First-principles data

| crystal | space group | case | method | remark | result | expt. |
|---|---|---|---|---|---|---|
| InGaSSe | R3m | lead-on-indium substitution, 1 in every 7 substituted | PBE+D3(BJ) | - | substitutional energy 1.50 eV | - |
| TaNbVN3 | Amm2 | - | DFT-PBEsol | - | density of electronic states g(E) within roughly 0.4 eV on either side of the Fermi level 0.159 states/eV per atom | - |
| Cr3Co3Ir2 | P-6m2 | - | DFT-r2SCAN | doubtful: the average over energy may be far from the value at the Fermi level itself, and can even change the other way | density of electronic states g(E) within roughly 0.4 eV on either side of the Fermi level 1.101 states/eV per atom | - |
| AlGa3As3Sb | Pmm2 | - | DFT (LDA) | doubtful: it includes the strain energy of another functional's geometry | formation energy from the elements -0.30 eV atom⁻¹ | - |
| Ag3In(10-10) surface | P-3m1 | slab thickness = 5.2 Å | DFT-r2SCAN | - | specific surface energy 0.58 J/m^2 | - |
| Si4Ge3C | P-43m | neutral carbon self-interstitial, 32-atom host supercell | DFT-PBEsol | - | density of electronic states g(E) within roughly 0.4 eV on either side of the Fermi level 0.213 states/eV per atom | - |
| W2Te3Se | P3m1 | - | rev-vdW-DF2 | - | volume per atom 24.3 Å³ per atom | - |
| Al5GaN6 | - | (10-10) surface slab, ~9 Å thick ({11-20} of the parent hexagonal lattice), outermost Al replaced by B | DFT-PBEsol | - | calculated Eg^dir 3.223 eV | - |
| WTiSe4 | P-6m2 | niobium-on-tungsten substitution, 1 in every 4 substituted | rev-vdW-DF2 | - | density of electronic states g(E) within roughly 0.4 eV on either side of the Fermi level 0.454 states/eV per atom | - |
| TiAl | P4/nmm | (100) surface, 9.8 Å film | DFT-PBEsol | - | specific surface energy 1.81 J/m^2 | - |
| NiAl | - | (110) film, about 12 Å thick, with Fe for the outermost Al | DFT-PBEsol | - | total magnetic moment per atom 0.60 μB per atom | - |
| Si-I(111) surface | - | H-terminated 12.6 Å slab | DFT-PBEsol | - | IP 4.74 eV | - |
| TiSiC2 | Cm | phosphorus-on-carbon substitution (site 3 of 10), 1 in every 20 substituted | DFT-PBEsol | doubtful: it includes the strain energy of another functional's geometry | substitutional energy 1.18 eV | - |
| CoCuAl3 | P3m1 | - | optB86b-vdW | - | density of electronic states g(E) within roughly 0.2 eV on either side of the Fermi level 0.273 states/eV per atom | - |
| WVS3Se | P3m1 | chlorine-on-selenium substitution, doped with 25% chlorine | PBE+D3(BJ) | - | unit-cell parameter a 3.164 Å; c lattice constant 12.09 Å; ⟨dNN⟩ (dopant site, 3-fold coordination) 2.418 Å; change in cell volume per atom -0.947 % | - |
| rutile MgF2 | P42/mnm | (101) surface, 5.2 Å film | DFT-r2SCAN | - | electron affinity χ 1.86 eV | - |
| Na2TaNbO6 | Fm-3m | - | DFT-PBEsol | - | calculated energy band gap 1.87 eV | - |
| GaSe | P63/mmc | (11-20) surface, 13.4 Å film | DFT-PBE | - | specific surface energy 0.27 J/m^2 | - |
| Fe4Ni | I4/m | - | DFT-PBE | - | total magnetic moment per atom 2.22 μB per atom | Fe0.8Ni0.2 (alloy): saturation moment per atom = 2.22 μB |
| Ba3TaTi2O9 | P4/mmm | - | DFT-PBEsol | - | density of electronic states g(E) within roughly 0.4 eV on either side of the Fermi level 0.192 states/eV per atom | - |
| GeCrTe3 | R-3 | - | PBE+D3(BJ) | - | volume per atom 26.5 Å³ per atom | volume = 27.36 Å³/atom (270 K, diffraction) |
| CoCu3(001) surface | Cmcm | slab thickness = 5.3 Å | MACE-MPA-0 (machine-learned potential) | - | specific surface energy 1.64 J/m^2 | - |
| C15 NbCr2 | - | - | DFT-PBE | - | unit-cell parameter a 6.943 Å | a = 6.986 Å (MgCu2 type) |
| Cu2Sb | P4/nmm | Mg substituting for Cu (12-fold site), 1 in 16 | SevenNet-l3i5 (machine-learned potential) | - | substitutional energy -0.11 eV | - |
| rhombohedral GeTe(11-20) surface | - | slab thickness = 4.2 Å | PET-MAD-S 1.6 (machine-learned potential) | - | specific surface energy 0.21 J/m^2 | - |
| ZrAgCu4 | F-43m | - | AM05 | - | density of electronic states g(E) within roughly 0.4 eV on either side of the Fermi level 0.455 states/eV per atom | - |
| InGaAlAs3 | Imm2 | neutral vacancy on the arsenic sublattice (next to 2 Al and 2 In), 30-atom cell, μi = μi(pure element) | DFT-PBEsol | - | E_form 2.91 eV | - |
| NbC | F-43m | (110) surface, 3.4 Å film | DFT-PBE | - | electron work function 4.22 eV | NbC (Fm-3m): work function = 3.8 eV |
| zinc-blende ZnS | F-43m | (110) surface, 3.8 Å film | DFT-PBEsol | - | specific surface energy 0.44 J/m^2 | - |
| AlTaO4 | C2/m | P substituting for O (site 1 of 4), 1 in 24 | DFT-PBEsol | - | M_tot per cell 1 Bohr magnetons; largest single-site spin moment (m_max) 0.346 Bohr magnetons | - |
| AlN | F-43m | selenium-on-nitrogen substitution, 1 in every 27 substituted | PET-OMat-S (machine-learned potential) | - | substitutional energy 3.71 eV | - |
| zinc-blende InN(110) surface | - | slab thickness = 10.6 Å | PBE+D3 | - | IP 5.23 eV | - |